Computed values

## Na2Li2CaP2 [R-3m], uniaxial strain ε = -0.8% along [1-100]
RS-DDH results
calculated smallest direct gap: 2.179 eV

## C2HgN2 [I-42d], pressure: 1 GPa
HSE06+D3(BJ) results
calculated smallest direct gap: 6.303 eV

## SrFe2S4 [I4/m], on the lattice of BaFe2S4
GW (G0W0 from r2SCAN) results
calculated smallest direct gap: 2.862 eV

## Mg2Sn3S3Se2 [R-3m]
M08-HX results
calculated smallest direct gap: 2.393 eV

## CaV2O6 [C2/m]
SCAN0 results
calculated smallest direct gap: 5.538 eV

## InBPAs [Pmm2]
HSE06 results
remark: doubtful
calculated smallest direct gap: 0.647 eV

## NaLuPo2 [R-3m], +2.4% uniaxial strain along [11-20]
HSE06 results
calculated smallest direct gap: 1.959 eV

## SnGeHfO6 [P312]
HSE06 results
calculated smallest direct gap: 3.596 eV

## Li5NbO5 [C2/m]
HSE06 results
calculated smallest direct gap: 4.878 eV

## In7P5As2 [R3m]
GW (G0W0 from r2SCAN) results
calculated smallest direct gap: 0.812 eV

## SrAg2S2 [I41/amd], uniaxial strain ε = -2% along [110]
PBEsol results
calculated smallest direct gap: 1.759 eV

## Sr3OSe2 [P-3m1], using the Sr3OS2 cell parameters
r2SCAN results
calculated smallest direct gap: 2.901 eV

## CuNbF6 [Fm-3m]
HSE06 results
calculated smallest direct gap: 2.381 eV

## KLiCdS2 [I-4m2], using the KLiZnS2 cell parameters
B1WC results
calculated smallest direct gap: 3.253 eV

## Cu2CdGeS2Se2 [Fmm2], -2.4% (001) biaxial strain
CAM-B3LYP results
calculated smallest direct gap: 3.937 eV
E_strain: 7.288 meV/atom
mean in-plane normal stress in the tension-positive convention: -2.254 GPa

## LaMoN3 [Pmc21], +1.6% uniaxial deformation along [010], cell otherwise fixed
DD-RSH-CAM+SOC results
calculated smallest direct gap: 2.205 eV

## CsKS [R-3m], using the CsRbS cell parameters
DSH results
calculated smallest direct gap: 4.522 eV

## HgGeS [P3m1], +1.2% (0001) biaxial strain
optB86b-vdW results
calculated smallest direct gap: 1.252 eV

## zinc-blende BeSe [F-43m]
DD-r2SCANH results
calculated smallest direct gap: 6.071 eV
experimental value: smallest direct gap = 5.5 eV (zincblende, direct gap at zone centre)

## PbSnTe2 [Pmmn]
revM06 results
calculated smallest direct gap: 2.133 eV

## Ruddlesden-Popper K3Zn2F7, +0.8% (100) biaxial strain
r2SCAN results
calculated smallest direct gap: 6.284 eV

## SrCaSb2O4Cl2 [Amm2]
HISS+SOC results
calculated smallest direct gap: 4.869 eV
orientationally averaged effective hole mass (harmonic average): 2.192 mₑ
Voigt–Reuss–Hill shear modulus: 19.83 GPa
modulus of elasticity (Hill average): 53.25 GPa
Hill-averaged Poisson ratio: 0.342
longitudinal wave velocity of the polycrystalline aggregate: 4.192 km/s

## Al3PAs2 [P3m1], uniaxial strain ε = -1% along [1-100]
DSH results
calculated smallest direct gap: 3.106 eV

## InAl2N3 [Imm2], +0.5% (010) biaxial strain
HSE06 results
calculated smallest direct gap: 2.994 eV

## La2CF2 [P-3m1]
HSE06 results
calculated smallest direct gap: 1.598 eV

## Ba2LuTaO6 [Fm-3m]
WC results
remark: doubtful: the cell's symmetry or starting geometry may have kept it from a lower structure
calculated smallest direct gap: 3.427 eV

## K6Au2IBr3 [C2]
r2SCAN results
calculated smallest direct gap: 3.753 eV

## W4S3Se5 [P3m1], -2.4% (0001) biaxial strain
M08-SO results
calculated smallest direct gap: 3.916 eV

## Ge5Si [P3m1]
LDA results
calculated smallest direct gap: 0.243 eV

## HfS3 [P21/m], +4.5% uniaxial deformation along [010], cell otherwise fixed
HSE06+D3 results
calculated smallest direct gap: 2.171 eV
E_strain: 19.02 meV/atom
uniaxial stress σ (positive in tension): 6.491 GPa
experimental value: HfS3 (monoclinic ZrSe3-type, P21/m): smallest direct gap = 2.3 eV (nanostructure, UV-vis-NIR absorption)

## Li2LaAlO4 [I-42m], +1.6% (110) biaxial strain
r2SCAN+D3(BJ) results
calculated smallest direct gap: 5.424 eV

## Be3MgS2Se2 [R3m]
DD-r2SCANH results
calculated smallest direct gap: 4.536 eV